Simulation summary

CoAlF₆ [Fm3̄m, no. 225] by HSE06 -> calculated Eg 3.84 eV
ScHfAsS₂ [R3̄m, no. 166] by r2SCAN+D4 -> calculated Eg 0.23 eV
Cs₈PdSn₇I₈O₄₈ [P312, no. 149] by r2SCANh -> calculated Eg 3.68 eV
LiMgAl₂SbTe₃ [Cm, no. 8] by HSE06 -> calculated Eg 2.13 eV
BiMnSbS₄ [Cmc2₁, no. 36] by HSE06 -> calculated Eg 1.80 eV
Y₆N₅F [C2/m, no. 12] by HSE06 -> calculated Eg 0.00 eV
GdLuO₃ [R3̄, no. 148] by HSE06 -> calculated Eg 5.69 eV
Bi₁₄Mg₃Ni₅As₂O₄₈ [P2, no. 3] by r2SCAN+U (remark: without spin-orbit coupling) -> calculated Eg 0.00 eV
HgCd2O2(OH)Cl [C2/m] by G0W0 with spin-orbit coupling -> calculated Eg 3.07 eV
Na₂Th₂Ir₅Si₅ [Amm2, no. 38] by r2SCAN+rVV10 -> calculated Eg 0.00 eV
Li3NbO4 [I-43m] by HSE06 -> calculated Eg 5.65 eV
Mg₃Ni₂₀Si₆ [Fm3̄m, no. 225] by HSE06 -> calculated Eg 0.00 eV
Tl₄TiO₄ [P4₂/n, no. 86] by HSE06 -> calculated Eg 2.58 eV
K2Zn6O7 [P42/mnm] by HSE06 -> calculated Eg 2.57 eV
PdSeS [P2₁, no. 4] by HSE06 with spin-orbit coupling -> calculated Eg 1.33 eV [expt.: PdSeS (alloy, Pbca): band gap = 0.65 eV]
Li6ZnSi3Te2Se8 [C2] by HSE06 -> calculated Eg 3.06 eV